Simulation summary

Hf4PdPtNi2Si4 (space group Pm) / HSE / calculated band-gap energy 0.9 eV
Pt10PbSi (space group Pmmm) / HSE / electronic density of states near the Fermi level (within about 0.4 eV) 0.540 states/eV per atom
NaBaAgTiS4 (space group I-4) / PET-OMat-S (machine-learned potential) / stiffness matrix element C11 52.91 GPa / stiffness matrix element C12 48.04 GPa / stiffness matrix element C13 27.81 GPa / stiffness matrix element C33 49.87 GPa / stiffness matrix element C44 10.86 GPa
MgMnF6 (space group Fm-3m), spins parallel / PBEsol+U / largest local spin magnetic moment μ_spin 2.873 μB
cubic YOH (space group F-43m) / r²SCAN / cell volume per atom 12 Å^3/atom
ZrTa2SiC4 (space group P3m1) / PBEsol+SOC / electronic density of states near the Fermi level (within about 0.2 eV) 0.581 states/eV per atom
In5AsSb4 (space group R3m), +3% biaxial strain in the (0001) plane / optB88-vdW / electronic density of states near the Fermi level (within about 0.2 eV) 0.089 states/eV per atom / total energy per atom referenced to zero strain 14.75 meV/atom / average in-plane stress (tensile positive) 2.100 GPa
CsGeN (space group P4/nmm) / r²SCAN / ΔEf 0.1 eV per atom
Y4Hf3Ti3O18 (space group Cm) / r²SCAN (remark: doubtful) / me* 1.26 m_0
Y3MnAl3SiGe (space group P-6), spins alternating (10-11) planes / HSE / calculated band-gap energy 0.0 eV
Pb2SiC (space group R3m) / HSE / cell volume per atom 22 Å^3/atom
fcc Kr (space group Fm-3m) / r2SCAN+D3(BJ) / D_calc 3.005 g cm⁻³ / nearest-neighbor distance averaged over all atoms 4.031 angstrom / unit-cell parameter a 5.701 angstrom / mean Kr-site bond distance (CN = 12) 4.031 angstrom [experiment: density 3.09 g/cm³ (fcc), a = 5.81 Å (fcc)]
Pd3Au2AgIn2 (space group R3m) / r²SCAN / unit-cell parameter a 4.583 angstrom / c-axis lattice parameter 22.53 angstrom / D_calc 12.78 g cm⁻³ / nearest-neighbor distance averaged over all atoms 2.780 angstrom
NaYSSe (space group R3m), +4.5% shear strain between [0001] and [1-100] / HSE / E_onset (α = 10 μm⁻¹) 3.943 eV / reflectance at 589 nm 16.36 % / refractive index at 589 nm 2.358 / optical extinction coefficient at a wavelength of 589 nm 0.000 / refractive index at 193 nm 2.589 / optical extinction coefficient at a wavelength of 193 nm 1.140
Zr2Si5C4Ge3 (space group R3m), at 1 GPa / MACE-MPA-0 (machine-learned potential) (remark: doubtful: it relaxed to a cell whose proportions differ from the given one's by over 8%) / cell volume per atom 15 Å^3/atom
TaRu3O8 (space group C2/m), at 5 GPa / MS-PBEl / electronic density of states near the Fermi level (within about 0.4 eV) 0.607 states/eV per atom
pyrite-type GeN2, -1% biaxial strain in the (001) plane / r²SCAN / calculated lowest direct bandgap 3.571 eV
La5Ge4 (space group C2/m) / PET-OMAD-S (machine-learned potential) (remark: without LO-TO splitting) / ω_max(Γ) 172 cm^-1
Au2HgGeS3Se (space group Cm) / HSE (remark: doubtful: it relaxed to a cell whose proportions differ from the given one's by over 8%) / ΔEf -0.2 eV per atom
In3AlP2Sb2 (space group Amm2), +2% uniaxial strain along [100], other dimensions held / GGA-PBEsol / total energy per atom referenced to zero strain 3.116 meV/atom / uniaxial stress (tension positive) 1.768 GPa
Pb4SnSe3Te2 (space group R3m), +1.5% biaxial strain in the (11-20) plane / GFN1-xTB (tight binding) / cell volume per atom 27 Å^3/atom
Co2Ag3Al3 (space group P4/mmm), at 7.5 GPa / vdW-DF-cx / net spin moment 0.1 Bohr magnetons per atom
CsK2Cu3C6 (space group C2/m) / MACE-MPA-0 (machine-learned potential) / ΔEf 0.2 eV per atom
Pd2SiS6 (space group C2/m) / r2SCAN+D3(BJ) / me* 0.77 m_0
Co2B (space group I4/mcm) / LDA / net spin moment 0.5 Bohr magnetons per atom [experiment: net moment 0.54 μB/atom (at a low temperature, by magnetometry, on a single crystal)]
Sr2BiSbO4BrCl (space group Pm) / HSE / calculated band-gap energy 4.5 eV
cubic quadruple perovskite SrMn7O12 / r²SCAN / cell volume per atom 10 Å^3/atom
Mo2CrTaN4 (space group P-3m1) / GGA-PBEsol / electronic density of states near the Fermi level (within about 0.2 eV) 0.452 states/eV per atom / Hill shear modulus 229.0 GPa / E_VRH 569.1 GPa / stiffness matrix element C11 634.0 GPa / stiffness matrix element C12 223.7 GPa / stiffness matrix element C13 204.4 GPa
wurtzite CdSe (space group P63mc), -1.2% uniaxial strain along [1-100] / OFR2 / cell volume per atom 28 Å^3/atom [experiment: unstrained CdSe (P63mc): volume 28.05 Å³/atom (diffraction)]
HfS2 (space group P-3m1), on the lattice of HfSe2 / HSE / calculated band-gap energy 2.3 eV [experiment: unstrained HfS2 (P-3m1): band gap 1.9 eV]
Ti4AlSiC2 (space group P-6m2) / r²SCAN / D_calc 4.205 g cm⁻³ / nearest-neighbor distance averaged over all atoms 2.275 angstrom / unit-cell parameter a 3.051 angstrom / c-axis lattice parameter 13.25 angstrom / mean Al-site bond distance (CN = 12) 2.964 angstrom
MgTaPd6 (space group P4/mmm) / EAM (force field) / cell volume per atom 16 Å^3/atom